Within r²SCAN, the zirconium mercury oxide Zr<sub>3</sub>HgO (Cmcm, #63) is found to have an average volume per atom of 18.1 Å^3/atom.
the actinium plutonium oxide Ac<sub>2</sub>PuO<sub>6</sub> (Pnnm, #58) was studied in r²SCAN, where its average volume per atom equals 20.0 Å^3/atom.
Within r²SCANh, LaCoO3 (C2/c) is found to have an average volume per atom of 11.3 Å^3/atom. As measured, LaCoO3 (C2/c) has a volume of 11.11 Å³/atom (diffraction).
Within GGA-PBEsol, the titanium nickel germanide Ti<sub>4</sub>Ni<sub>4</sub>Ge<sub>7</sub> (I4/mmm, #139) is found to have an average volume per atom of 13.8 Å^3/atom.
ZnBeGe<sub>2</sub>N<sub>4</sub> (Pmn2<sub>1</sub>, #31) was studied in r²SCAN, where its average volume per atom equals 10.2 Å^3/atom.
Within r²SCAN, Li<sub>8</sub>Sb<sub>2</sub>Te (Immm, #71) is found to have an average volume per atom of 19.2 Å^3/atom.
Within r²SCANh, the silver iron fluoride AgFeF<sub>5</sub> (C2/c, #15) is found to have an average volume per atom of 14.2 Å^3/atom.
Mn<sub>5</sub>Co<sub>3</sub> intermetallic (Cmmm, #65) was studied in r²SCAN, where its average volume per atom equals 12.2 Å^3/atom.
Zr<sub>2</sub>Ni<sub>3</sub> intermetallic (Fdd2, #43) was studied in r²SCAN, where its average volume per atom equals 15.0 Å^3/atom.
the barium aluminum phosphide Ba<sub>3</sub>Al<sub>2</sub>P<sub>4</sub> (Pnma, #62) was studied in r²SCAN, where its average volume per atom equals 27.4 Å^3/atom.
Within r²SCAN, LaMg<sub>2</sub>Ni<sub>9</sub> intermetallic (R-3m, #166) is found to have an average volume per atom of 13.4 Å^3/atom.
the chromium vanadium oxide CrVO<sub>3</sub> (R-3, #148) was studied in r²SCAN+U, where its average volume per atom equals 9.9 Å^3/atom.
Within r²SCAN, the lanthanum rhodium germanide LaRhGe (Pnma, #62) is found to have an average volume per atom of 20.7 Å^3/atom.
MgAl<sub>2</sub>Se<sub>2</sub>S<sub>2</sub> (R-3m, #166) was studied in r²SCAN, where its average volume per atom equals 22.5 Å^3/atom.
Within r²SCAN, Al2Se2S (Imm2) is found to have an average volume per atom of 24.4 Å^3/atom.
the lithium tantalum oxide Li<sub>3</sub>TaO<sub>4</sub> (P2/c, #13) was studied in HSE, where its average volume per atom equals 9.3 Å^3/atom. Measurements on Li3TaO4 (C2/c) find a volume of 9.43 Å³/atom (293 K, diffraction).
Within r²SCAN, orthorhombic perovskite NdScO<sub>3</sub> is found to have an average volume per atom of 13.0 Å^3/atom. In experiments on it, the volume is 12.91 Å³/atom (diffraction).
Within r²SCAN, the iron gallium silicide Fe<sub>3</sub>Ga<sub>2</sub>Si<sub>4</sub> (Cmcm, #63) is found to have an average volume per atom of 12.3 Å^3/atom.
InPO<sub>4</sub>·H<sub>2</sub>O (P-1, #2) was studied in r²SCAN+rVV10, where its average volume per atom equals 10.1 Å^3/atom. Experimentally, InPO4·H2O (P-1) has a volume of 10.28 Å³/atom (diffraction).
Within r²SCAN, YRhGa intermetallic (Pnma, #62) is found to have an average volume per atom of 18.8 Å^3/atom.
Within r²SCAN+rVV10, CoC<sub>4</sub>H<sub>2</sub>O<sub>4</sub>·3H<sub>2</sub>O (Cc, #9) is found to have an average volume per atom of 8.7 Å^3/atom.
H<sub>6</sub>SiC<sub>3</sub>ONF<sub>5</sub> (Pnma, #62) was studied in r²SCAN, where its average volume per atom equals 11.6 Å^3/atom. In experiments on H6SiC3ONF5 (Pnma), the volume is 11.68 Å³/atom (150 K, diffraction).
Within r²SCAN, the aluminum sulfide AlS (R3m, #160) is found to have an average volume per atom of 22.7 Å^3/atom.
MnFeCo<sub>2</sub> intermetallic (Fm-3m, #225) was studied in r²SCAN, where its average volume per atom equals 11.5 Å^3/atom.
the vanadium molybdenum oxide V<sub>3</sub>MoO<sub>6</sub> (R32, #155) was studied in r²SCAN, where its average volume per atom equals 10.2 Å^3/atom.
Within r²SCAN, the hafnium germanide Hf<sub>3</sub>Ge<sub>2</sub> (P4/mbm, #127) is found to have an average volume per atom of 18.8 Å^3/atom.
Within r²SCAN, Au<sub>4</sub>Sb<sub>2</sub>O<sub>5</sub> (Pnna, #52) is found to have an average volume per atom of 16.4 Å^3/atom.
Within r²SCAN+rVV10, wurtz-stannite Ag<sub>2</sub>CdSiS<sub>4</sub> is found to have an average volume per atom of 21.9 Å^3/atom.
TiGeO<sub>4</sub> (P-42<sub>1</sub>m, #113) was studied in r²SCAN, where its average volume per atom equals 9.9 Å^3/atom.
Within r²SCAN, BaNb<sub>2</sub>O<sub>3</sub>(PO<sub>4</sub>)<sub>2</sub> (R-3m, #166) is found to have an average volume per atom of 14.7 Å^3/atom.
Within r²SCAN+U+rVV10, the silver titanium fluoride AgTiF<sub>6</sub> (P-1, #2) is found to have an average volume per atom of 13.2 Å^3/atom. Measurements on it find a volume of 14.10 Å³/atom (diffraction).
Within r²SCAN, Ti<sub>3</sub>Pd<sub>2</sub> intermetallic (P4/mmm, #123) is found to have an average volume per atom of 15.8 Å^3/atom.